{"compound": "intermetallic TiCu2", "space_group": "Cmcm", "system": "(001)-oriented surface, 6.5 Å thick film", "method": "r²SCAN", "work function φ [eV]": 4.49}
{"compound": "GeSSe", "space_group": "P3m1", "system": "sheet, 3 layers", "method": "PBE+D3(BJ)", "remark": "doubtful", "work function φ [eV]": 5.48}
{"compound": "RuVO4", "space_group": "P21/c", "system": "(010) surface, 9.5 Å film", "method": "GGA-PBEsol", "work function φ [eV]": 5.44}
{"compound": "ordered In0.5Ga0.5Bi", "space_group": "P-4m2", "system": "(001)-oriented surface, 14.2 Å thick film", "method": "LDA", "remark": "doubtful: the k-mesh, or the interpolation on it, may be too coarse", "work function φ [eV]": 4.61}
{"compound": "intermetallic Li3Au", "space_group": "Fm-3m", "system": "(110)-oriented surface, 13.2 Å thick film", "method": "GGA-PBE", "work function φ [eV]": 3.13}
{"compound": "hcp palladium", "space_group": "P63/mmc", "system": "(0001)-oriented surface, 18.5 Å thick film", "method": "GGA-PBE", "work function φ [eV]": 5.30, "lab value": "Pd (Fm-3m): work function 4.96 eV (298 K, photoelectric)"}
{"compound": "L11 NiCu", "space_group": "R-3m", "system": "(11-20) surface, 4.9 Å film", "method": "GGA-PBEsol", "work function φ [eV]": 4.66}
{"compound": "WSiC2", "space_group": "R3m", "system": "(11-20)-oriented surface, 4.7 Å thick film", "method": "GGA-PBEsol", "work function φ [eV]": 4.77}
{"compound": "PdNiGe2 (palladium nickel germanide)", "space_group": "Pmm2", "system": "(110)-oriented surface, 9.7 Å thick film", "method": "r²SCAN", "work function φ [eV]": 4.70}
{"compound": "3R-tantalum diselenide", "system": "sheet, thickness of 4 layers", "method": "r2SCAN+rVV10", "work function φ [eV]": 5.59, "lab value": "TaSe2 (P63/mmc): work function 5.5 eV (film, 4 layers, in-situ ultraviolet photoemission)"}
{"compound": "WTe2 (tungsten ditelluride)", "system": "substitutional Bi on the W site in a sheet, with 25% bismuth and -0.75% equibiaxial strain in the sheet plane", "method": "WC", "work function φ [eV]": 4.30}
{"compound": "MgGeN2 (magnesium germanium nitride)", "space_group": "R-3m", "system": "(10-10)-oriented surface, 4.3 Å thick film", "method": "PBE+D3", "work function φ [eV]": 4.80}
{"compound": "fluorite-type cobalt disilicide", "system": "(110)-oriented surface, 5.6 Å thick film", "method": "LDA", "work function φ [eV]": 5.10, "lab value": "CoSi2 (Fm-3m): work function 4.4 eV (approximate mid-value of reported values)"}
{"compound": "HfNBr (hafnium nitride bromide)", "system": "substitutional Se on the Br site in a sheet, substitution level 1/8", "method": "GGA-PBEsol", "remark": "doubtful", "work function φ [eV]": 5.93}
{"compound": "intermetallic Mn2Fe3", "space_group": "C2/m", "system": "(100)-oriented surface, 6.9 Å thick film", "method": "LDA", "remark": "doubtful", "work function φ [eV]": 4.70}
{"compound": "intermetallic Th2Cu", "space_group": "I4/mcm", "system": "(101)-oriented surface, 8.9 Å thick film", "method": "GGA-PBEsol", "work function φ [eV]": 3.28}